Calculated properties

At the HSE level, CrBr3 [R-3] shows a largest spin moment on one atom of 2.958 μB. As measured, it has an ordered moment of 2.83 μB (rhombohedral BiI3 type, for Cr, polarized neutron diffraction). At the r2SCAN+D3(BJ) level, orthorhombic Al3B3N5As [Amm2] (remark: doubtful) shows a density of states within about 0.4 eV of the Fermi level of 0.149 states/eV per atom. According to rev-vdW-DF2, MnPSe3 [C2] has a formation energy of -0.21 eV per atom. According to LDA, a two-dimensional crystal of ordered MoSe0.5Te1.5 has a density of states within about 0.2 eV of the Fermi level of 0.286 states/eV per atom. At the GFN1-xTB (tight binding) level, GaAlP2 [P3m1] (+2.4% biaxial strain in the (11-20) plane, other dimensions held) shows an energy relative to the unstrained cell of 12.54 meV/atom and a mean in-plane stress, positive in tension of 3.619 GPa. At the Stillinger-Weber (force field) level, rhombohedral HgCdSSe [R3m] (-0.5% uniaxial strain along [0001]) shows a volume of 26.3 Å³ per atom. At the GGA-PBE level, dhcp palladium shows a density of states within about 0.2 eV of the Fermi level of 2.244 states/eV per atom and a mean Fermi velocity of 2.239 10⁵ m/s. According to GGA-PBE, CdZnO2 [R3m] (+2% biaxial strain in the (0001) plane, other dimensions held) (remark: doubtful: the gap is so narrow that the bands may be crossed or inverted) has a theoretical band gap of 0.02 eV. According to GGA-PBEsol, hexagonal LiK5Se3 [P-62m] (remark: without LO-TO splitting) has a highest zone-center phonon of 397 cm⁻¹. At the SevenNet-0 (machine-learned potential) level, rhombohedral Ag3InO2 [R-3m] (remark: doubtful: it relaxed to a cell whose proportions differ from the given one's by over 8%) shows a bulk modulus of 55 GPa. At the GGA-PBEsol level, cubic NbCrPbCaO6 [F-43m] (on the lattice of SrPbCrNbO6) shows a largest spin moment on one atom of 2.514 μB. At the LDA level, ZB gallium monoarsenide (+4.5% shear strain between [110] and [001]) (remark: without LO-TO splitting) shows a highest zone-center phonon of 279 cm⁻¹. In experiments on unstrained GaAs (F-43m), the highest zone-centre phonon is 268.2 cm⁻¹ (far-infrared ellipsometry). According to rSCAN, rhombohedral AgW3 [R-3m] has a density of states within about 0.2 eV of the Fermi level of 0.546 states/eV per atom and a mean Fermi velocity of 5.032 10⁵ m/s. According to GGA-PBEsol, orthorhombic Ni6PtPd [Pmm2] (no spin) has a volume of 11.5 Å³ per atom. According to GFN1-xTB (tight binding), HfTi3O8 [C2/m] (+1.5% uniaxial strain along [001], other dimensions held) has a hole mass (harmonic mean over directions) of 0.826 m_e, an energy relative to the unstrained cell of 1.265 meV/atom and a uniaxial stress, positive in tension of 2.804 GPa. According to LDA, orthorhombic titanium monosilicide (TiSi) [Cmmm] (+2% biaxial strain in the (001) plane) has a volume of 14.1 Å³ per atom.